SnGeO4 (Pmmm) by HSE06 hybrid DFT => computed lowest direct bandgap 2.803 eV
ZnAu₂SiS₄ (Pmn2₁) by B3LYP => computed lowest direct bandgap 2.938 eV
ordered AlP₀.₆₂₅Sb₀.₃₇₅ (Pm) by HSE06 hybrid DFT => computed lowest direct bandgap 1.064 eV
GaAl₂As₃ (I4̄m2), -2.4% biaxial strain in the (110) plane by PBEsol+D3 => computed lowest direct bandgap 1.303 eV
SrTiO₃ (strontium titanate) (R3̄c) by vdW-DF3-opt1 => computed lowest direct bandgap 2.018 eV [measured: SrTiO3 (cubic perovskite, Pm-3m): smallest direct gap 3.77 eV (single crystal, 300 K, spectroscopic ellipsometry)]
MgCd₇SSe₇ (P3m1) by HSE06 hybrid DFT => computed lowest direct bandgap 1.707 eV
Cu₂SiS₂Se (Imm2) by HSE06 hybrid DFT => computed lowest direct bandgap 1.349 eV
K₂GeSeTe (P2₁/m) by TASK => computed lowest direct bandgap 1.854 eV
CaAgP (P6₃/mmc) by optB88-vdW (remark: doubtful: the gap is so narrow that the bands may be crossed or inverted) => computed lowest direct bandgap 0.065 eV
rhombohedral indium monoselenide, at 2 GPa by MGGAC => computed lowest direct bandgap 1.644 eV [measured: InSe (rhombohedral, R3m) at ambient pressure: smallest direct gap 1.35 eV]
InB₃P₂As₂ (Amm2) by HSE06 hybrid DFT (remark: doubtful) => computed lowest direct bandgap 0.532 eV
Li₂CdPbO₄ (I4̄2m) by HSE06 hybrid DFT => computed lowest direct bandgap 2.086 eV
Tl₂ZrCl₄IBr (Cm), +1.5% biaxial strain in the (001) plane by vdW-DF3-opt1 => computed lowest direct bandgap 2.522 eV
Ga₄Al₃PAs₆ (R3m), +3% uniaxial strain along [0001], other dimensions held by HSE06 hybrid DFT => computed lowest direct bandgap 1.530 eV, E(ε) − E(0) 9.467 meV/atom, applied uniaxial stress (σ > 0 for tension) 4.380 GPa
ThNBr (P4/nmm), -0.5% biaxial strain in the (001) plane by M05 => computed lowest direct bandgap 5.153 eV
CaB₂TiO₆ (R3̄c), on the lattice of CaB2HfO6 by r2SCAN meta-GGA => computed lowest direct bandgap 3.434 eV
ZrGeO4 (I-4m2), on the lattice of ZrSnO4 by r2SCAN meta-GGA => computed lowest direct bandgap 2.949 eV
TiS₂ (titanium disulfide) (Pca2₁) by HSE06 hybrid DFT => computed lowest direct bandgap 1.255 eV
InAlBSb₃ (Pmn2₁) by TASK => computed lowest direct bandgap 0.483 eV
Na2Hf2O5 (C2/m) by HSE06 hybrid DFT => computed lowest direct bandgap 5.042 eV
GeBi₂Se₄ (R3̄m), at 1 GPa by RS-DDH => computed lowest direct bandgap 0.526 eV
GeSi7 (P-43m), -1.2% uniaxial strain along [111] by B1WC => computed lowest direct bandgap 0.942 eV
AlBN₂ (R3m), -0.75% uniaxial strain along [0001] by DFT-LDA => computed lowest direct bandgap 3.840 eV
In₃Ga₃SSe₅ (Cm) by r2SCAN meta-GGA => computed lowest direct bandgap 1.149 eV